Compound, Space group, Theory, Result, expt.
CaTa2O6, "Fm-3m, #225", r²SCAN, number of electrons in occupied 5d states per Ta atom 2.3; DOS-weighted average of E − E_VBM over occupied Ta 5d states -3.99 eV; number of electrons in occupied 2p states per O atom 5.0; DOS-weighted average of E − E_VBM over occupied O 2p states -2.51 eV, -
C8H5F3O2, "P2_1/c, #14", r2SCAN+rVV10, formation energy per atom -0.64 eV/atom, -
BaCoUS3, "Cmcm, #63", HSE06, computed electronic band gap 0.00 eV, -
In3SCl7, "P3m1, #156", r2SCAN+rVV10, number of electrons in occupied 5s states per In atom 0.8; DOS-weighted average of E − E_VBM over occupied In 5s states -5.74 eV; number of electrons in occupied 5p states per In atom 1.4; number of electrons in occupied 3p states per S atom 4.6; DOS-weighted average of E − E_VBM over occupied S 3p states -1.05 eV; number of electrons in occupied 3p states per Cl atom 5.4, -
Sr2Zn12Al5, "R-3m, #166", r²SCAN, (ρλ)_max (worst transport axis) 20.5 ×10⁻¹⁶ Ω m², -
CaHfNbIr2, I-4m2, r²SCAN, interband contribution to ε2 at 0.5 eV 48; interband contribution to ε2 at 0.75 eV 38; interband contribution to ε2 at 1 eV 30; interband contribution to ε2 at 1.25 eV 17; interband contribution to ε2 at 1.5 eV 15; interband contribution to ε2 at 2 eV 12, -
Fr2NaYbAt6, Fm-3m, r2SCAN+rVV10, volume magnetization μ0M 0.021 T; spin polarization at EF -70 %, -
BaTi3Nb4O17, "Cmcm, #63", r²SCAN, closest Ti–O contact distance 1.77 Å; closest Nb–O contact distance 1.83 Å; closest Ba–O contact distance 2.65 Å, -
Co(SCN)2, "C2/m, #12", r2SCAN+rVV10, magnetization M 0.00 Bohr magnetons per atom, -
Nb2NiSe4S2, "C2/m, #12", r2SCAN+rVV10, electric field gradient Vzz at Ni -8.78 ×10²¹ V/m²; asymmetry parameter of the electric field gradient at Ni 0.14; absolute value of eQV_zz/h at the nickel nucleus 34.4 MHz; position of the highest-frequency peak in the nickel NQR spectrum 17.3 MHz; electric field gradient Vzz at Nb 4.28 ×10²¹ V/m²; asymmetry parameter of the electric field gradient at Nb 0.57, -
GaV3O9, "C2/c, #15", r²SCAN, number of electrons in occupied 2p states per O atom 4.7; DOS-weighted average of E − E_VBM over occupied O 2p states -2.16 eV, -
KAu2SbS4, "I222, #23", r2SCAN+rVV10, average K Bader charge 0.86 e; average Au Bader charge 0.12 e; average Sb Bader charge 1.59 e; average S Bader charge -0.67 e, -
Sc2HfZrAs4, "P2/m, #10", r²SCAN, bulk modulus B0 109 GPa, -
SrPd2Au3, "P6/mmm, #191", r²SCAN, formation energy per atom -0.54 eV/atom, -
CoFe2Se4, "Cm, #8", r²SCAN, magnetization M 0.15 Bohr magnetons per atom, -
Ba2Zn4Sn3Bi, "P-4m2, #115", r²SCAN, reflectivity at 450 nm 58 %; reflectivity at 550 nm 58 %; reflectivity at 633 nm 54 %; reflectivity at 650 nm 53 %, -
BaCuAl2, "R-3m, #166", r²SCAN, formation energy per atom -0.25 eV/atom, -
La3Ni2In4, "C2/m, #12", r²SCAN, unscreened Drude plasma energy 2.38 eV; smallest eigenvalue of the unscreened plasma frequency tensor 1.63 eV; lowest volume plasmon energy Ep 12.01 eV; solar absorptivity of the opaque material 44 %; luminous transmittance T_lum for a 10 nm thin film 21 %; spectral width of the hyperbolic regime 0.00 eV, -
MnSn2I6, P-31m, HSE06, computed direct gap Eg^dir 2.67 eV; computed electronic band gap Eg with SOC included 2.57 eV, -
Na2LiBiBr6, R3, r2SCAN+rVV10, hole effective mass in the ab plane 2.8 m0; mh* along c 35 m0, -
BaRh2B2, "Fddd, #70", r²SCAN, volume 16.0 Å³ per atom, BaRh2B2 (I4/mmm): volume 17.24 Å³/atom (diffraction)
Ag3ZnIn, P-1, r²SCAN, (ρλ)_max (worst transport axis) 18.4 ×10⁻¹⁶ Ω m², -
Zr2MnNi2, "Immm, #71", r²SCAN, electric field gradient Vzz at Zr -0.37 ×10²¹ V/m²; asymmetry parameter of the electric field gradient at Zr 0.24; absolute value of eQV_zz/h at the zirconium nucleus 1.57 MHz; position of the highest-frequency peak in the zirconium NQR spectrum 0.466 MHz; electric field gradient Vzz at Mn 7.32 ×10²¹ V/m²; asymmetry parameter of the electric field gradient at Mn 0.42, -
W6AlGe, "Pm-3, #200", r²SCAN, Re(ε) at 633 nm 12; Im(ε) at 633 nm 29, -
Rb2MnBr3Cl, Ama2, r2SCAN+U+rVV10 shifted to the HSE06 gap, photon energy hν at the 1 per micron onset of direct absorption 4.96 eV; computed absorption onset energy minus bandgap 0.09 eV; photon energy hν at the 10 per micron onset of direct absorption 5.96 eV; coefficient of direct absorption for 589 nm light 0.00 per μm; maximum theoretical PV efficiency for a 0.5-micrometer-thick absorber (direct absorption only) 0.0 %, -
SrNi2RuGa4, "R-3m, #166", r²SCAN, g(EF) 0.47 per eV per atom, -
Hf2Fe3Ir, "P6_3/mmc, #194", r²SCAN, volume 14.8 Å³ per atom, -
NbVPt4, "Pmmm, #47", r²SCAN, modulus of the V atomic spin moment with SO coupling 1.24 μB, -
BaCaSn2O6, Pmn21, r²SCAN, formation energy per atom -2.44 eV/atom, -
WMoC2, "Imm2, #44", r²SCAN, formation energy per atom -0.15 eV/atom, -
AuGaBrCl3, "P1, #1", HSE06, computed direct gap Eg^dir 4.71 eV; computed electronic band gap Eg with SOC included 3.60 eV; computed smallest direct gap including spin–orbit coupling (SOC) 4.50 eV, -
Zr2Zn2In, "Cmmm, #65", r²SCAN, bulk modulus B0 110 GPa, -